{"formula": "AlCdSbSe", "sg": "R3m, No. 160", "case": "temperature: 600, bands: hse06, carriers: holes, doping: 19", "xc": "AMSET without the carriers' screening of phonons (r²SCAN's bands fitted to HSE06's, with spin-orbit coupling)", "S (AMSET, p = 10¹⁹ cm⁻³, T = 600 K) [μV/K]": 280, "(S²σ)_max for hole doping (AMSET, T = 600 K) [μW/(cm K²)]": 8.0, "AMSET best-axis power factor S²σ at optimal hole doping at 600 K [μW/(cm K²)]": 11.4, "AMSET peak σS² along the most favorable axis divided by σS² along the least favorable axis at equal p-type doping and 600 K": 10.1, "figure of merit zT at 600 K and optimal hole doping, using an assumed value of κl": 0.37}
{"formula": "chalcopyrite copper indium diselenide", "lab value": "volume 24.24 Å³/atom (diffraction)", "xc": "r²SCAN", "mean atomic volume [Å³/atom]": 25}
{"formula": "Ge4Te3Se", "sg": "R3m", "xc": "r²SCAN", "electron-phonon coupling strength calculated with r2SCAN for 0.1 added electrons per atom": 1.39, "r2SCAN logarithmically averaged phonon energy ħω_log with 0.1 added electrons per atom [meV]": 7.0, "superconducting Tc from an anisotropic r2SCAN calculation with 0.1 extra electrons/atom [K]": 9.6, "r2SCAN superconducting transition temperature at a doping of 0.1 electrons per atom [K]": 9.5}
{"formula": "Hf2Th2P2O5", "sg": "I4/mmm, No. 139", "xc": "r²SCAN", "net magnetization [μB per atom]": 0.0}
{"formula": "alpha-Ta5Si3", "sg": "I4/mcm", "xc": "r²SCAN", "degree of current spin polarization (negative when minority-spin dominated) [%]": 0.00, "minimum plasma frequency over all directions [eV]": 3.91, "plasma frequency maximized over polarization directions [eV]": 4.02, "ρλ [10⁻¹⁶ Ω m²]": 17.7, "product of bulk resistivity and mean free path along the most favourable axis [10⁻¹⁶ Ω m²]": 16.9, "ρλ figure of merit along the least favorable axis [10⁻¹⁶ Ω m²]": 18.1}
{"formula": "(110)-oriented AlGaMgO4 surface", "sg": "P4122, No. 91", "xc": "r²SCAN", "surface energy per unit area [J/m2]": 1.3}
{"formula": "CdLuF5", "sg": "C2/c, No. 15", "xc": "PBE0", "static dielectric constant κ": 10}
{"formula": "(021)-oriented Sr6Ge5N2 surface", "sg": "Pmmn, No. 59", "xc": "r²SCAN+rVV10", "surface energy per unit area [J/m2]": 0.8}
{"formula": "ZnSi7P2", "sg": "P-4m2, No. 115", "case": "temperature: 300, grain: 20", "xc": "r²SCAN", "c-axis κ_lat at 300 K from first-principles Boltzmann transport (r²SCAN) [W/(m K)]": 19.97}
{"formula": "SiC (silicon carbide)", "sg": "Pa-3, No. 205", "case": "(210) face", "lab value": "SiC (phase not stated): mean surface energy 2.8 J/m² (ceramic)", "xc": "r²SCAN", "surface energy per unit area [J/m2]": 2.0}
{"formula": "Ge3N4 (germanium(IV) nitride)", "sg": "I-43d, No. 220", "lab value": "Ge3N4 (Fd-3m): shear modulus 188 GPa (laser ultrasonics)", "xc": "r²SCAN", "shear modulus μ [GPa]": 112, "Young's modulus [GPa]": 284}
{"formula": "Mg6BaSi2As2", "sg": "I4/mmm, No. 139", "xc": "HSE", "calculated VBM–CBM gap [eV]": 0.9}
{"formula": "ordered In1.5Al0.5Ge0.5Si0.5As2", "sg": "Cm, No. 8", "xc": "r²SCAN+rVV10", "mean atomic volume [Å³/atom]": 25}
{"formula": "Ta3YLa2O12", "sg": "C2/c, No. 15", "xc": "HSE", "calculated band gap with SOC [eV]": 5.70}
{"formula": "HgGa2GeP4", "sg": "I-42m", "case": "temperature: 300, grain: 50", "xc": "Boltzmann equation in PET-MAD, on a structure that the potential relaxed and DFT didn't", "direction-averaged κL for 50 nm grains at 300 K from the phonon BTE with an MLIP [W/(m K)]": 4.21}
{"formula": "TeSeO4", "sg": "P42/m", "lab value": "TeSeO4 (Cc): density 4.927 g/cm³ (X-ray diffraction)", "xc": "r²SCAN+rVV10", "crystal density [g/cm³]": 4.96, "E_hull (compound itself excluded from the hull) [meV per atom]": 25, "cohesive energy per atom [eV atom⁻¹]": 3.67}
{"formula": "LiGa6Si", "sg": "Imma", "xc": "r²SCAN+rVV10", "mean atomic volume [Å³/atom]": 21}
{"formula": "CsIO3 (cesium iodate)", "sg": "I4cm, No. 108", "lab value": "CsIO3 (cubic, Pm-3m): formation enthalpy -547 kJ/mol", "xc": "r²SCAN", "enthalpy of formation [eV atom⁻¹]": -1.0}
{"formula": "SnNaN", "sg": "P63mc, No. 186", "xc": "DD-r²SCANH with spin-orbit coupling", "calculated VBM–CBM gap [eV]": 2.1}
{"formula": "NaIO3 (sodium iodate)", "sg": "Pnma, No. 62", "xc": "HSE", "calculated VBM–CBM gap [eV]": 5.1}
{"formula": "Th5Pb3O4", "sg": "P4/mmm, No. 123", "xc": "r²SCAN", "crystal density [g/cm³]": 11.19, "E_hull (compound itself excluded from the hull) [meV per atom]": 41, "cohesive energy per atom [eV atom⁻¹]": 6.43, "DOS at the Fermi level [per eV per atom]": 0.38}
{"formula": "ordered BiOI0.5Cl0.5", "sg": "Pmma, No. 51", "xc": "r²SCAN+rVV10", "K0 [GPa]": 31}
{"formula": "Cs2CdSnSe4", "sg": "C2/c", "xc": "r²SCAN+rVV10", "net magnetization [μB per atom]": 0.0}
{"formula": "HfThN2", "sg": "R-3m, No. 166", "xc": "GGA-PBEsol", "enthalpy of formation [eV atom⁻¹]": -1.8}